Calculated properties

We ran HSE06 on tetragonal EuMnAlIn₂ (space group P4/mmm) and found that its computed band gap is 0.00 eV. When tetragonal Rb₂IrCl₂Br₄ (space group I4/mmm) (lattice parameters set to Cs₂IrCl₂Br₄ values) is calculated with r²SCAN, the computed band gap is 0.00 eV. When rhombohedral HfCoNiSi₃ (space group R3m) (+0.5% (0001) biaxial strain) is calculated with HSE06, the computed band gap is 0.00 eV. When monoclinic Ru₂NiCu₅ (space group C2/m) is calculated with v2-sregTM, the computed band gap is 0.00 eV. When orthorhombic Hf₆Co₄Cu₅Au (space group Amm2) (uniaxial strain ∥ [001]: -1.6%) is calculated with HSE06, the computed band gap is 0.00 eV. When orthorhombic Au₂ZnSiSe₄ (space group Pmn2₁) (uniaxial strain ∥ [001]: -2%) is calculated with LDA, the computed band gap is 0.84 eV. When orthorhombic Li₃AgI₄ (space group Fmm2) is calculated with r²SCAN, the computed band gap is 3.83 eV. We ran vdW-DF on tetragonal Pb₂HfNbSe₆ (space group P4/mmm) and found that its computed band gap is 0.00 eV. We ran LDA on orthorhombic Hf₆Co₄Si₃Ge₃ (space group Amm2) and found that its computed band gap is 0.00 eV. We ran PBEsol+D3(BJ) on trigonal InB₇P₆As₂ (space group P3m1) (+0.8% (0001) biaxial strain) and found that its computed band gap is 0.00 eV. We ran HSE06 on trigonal ZnAs₂ (space group P-3m1) and found that its computed band gap is 0.00 eV. Experimentally, ZnAs2 (P21/c) has a band gap of 0.98 eV (300 K, exciton line in transmission plus binding energy). When tetragonal AuInF₅ (space group P4/n) is calculated with r²SCAN-L (remark: doubtful: a missing or small moment may come from starting with too little spin, or none), the computed band gap is 0.00 eV. When cubic Mo₄Au₃O₁₂ (space group Im-3) (+2% (001) biaxial strain) is calculated with rSCAN, the computed band gap is 0.00 eV. We ran r²SCAN on tetragonal Ca₄Rh₂Au₂CN (space group I4/mmm) and found that its computed band gap is 0.00 eV. When CsCl-type USb is calculated with HSE03, the computed band gap is 0.00 eV. In experiments on USb (NaCl type, Fm-3m), the band gap is 0 eV (metallic, no gap). When hexagonal NbS (space group P-6m2) (+2% (10-10) biaxial strain) is calculated with r²SCAN, the computed band gap is 0.00 eV. When triclinic CoRh₃Bi₄P₄ (space group P1) (-2% (100) biaxial strain) is calculated with r²SCAN, the computed band gap is 0.00 eV. When Sc2NiPd (space group P4/mmm) is calculated with r²SCAN, the computed band gap is 0.00 eV. When tetragonal Cs₂BaSrTe₂F₂ (space group P4mm) (P = 1.5 GPa) is calculated with mTASK, the computed band gap is 3.00 eV. We ran r²SCAN on Hf5Ir4Co (space group P4/mmm) (remark: not the ground state) and found that its computed band gap is 0.00 eV. When AlYAg2 (space group Fm-3m) is calculated with HSE03, the computed band gap is 0.00 eV. When B2 TiCo (space group Pm-3m) is calculated with HSE03 (remark: doubtful), the computed band gap is 0.00 eV. As measured, TiCo (Pm-3m) has a band gap of 0 eV (a metal, no gap). When GdNi2Ge2 (space group I4/mmm) is calculated with BEEF-vdW, the computed band gap is 0.00 eV. We ran HISS on cubic NbC (shear strain of +3.38% between the [110] and [001] directions) and found that its computed band gap is 0.00 eV. As measured, unstrained NbC (Fm-3m) has a band gap of 0 eV (a metal, no gap). We ran optPBE-vdW on monoclinic TiSb₃P (space group Pm) (+3% [010] uniaxial strain, lateral dimensions fixed) and found that its computed band gap is 0.00 eV. We ran r²SCAN0 on trigonal CdZn₅SSe₅ (space group P3m1) (uniaxial strain ∥ [11-20]: -2.4%) and found that its computed band gap is 3.22 eV. We ran optB88-vdW on monoclinic SrPdIn₃Ga (space group Cm) (-1.5% [010] uniaxial strain, lateral dimensions fixed) and found that its computed band gap is 0.00 eV. We ran rSCAN on tetragonal Mn₃CoGa₄ (space group P4/mmm) and found that its computed band gap is 0.00 eV. When tetragonal Ag₁₂Ga₃Sn (space group P4/mmm) is calculated with HSE06, the computed band gap is 0.00 eV. We ran HISS on hexagonal Hf₆SnBi₂ (space group P-62m) (uniaxial strain ∥ [0001]: -1.5%) and found that its computed band gap is 0.00 eV. When trigonal Mg₂SiO₄ (space group P-3m1) (-0.8% (0001) biaxial strain) is calculated with r²SCAN, the computed band gap is 5.72 eV. Measurements on unstrained Mg2SiO4 (forsterite, Pnma) find a band gap of 8.8 eV (298 K, approximate value). We ran MS-B86bl on monoclinic HfTaSe₃Te (space group Pm) and found that its computed band gap is 0.00 eV.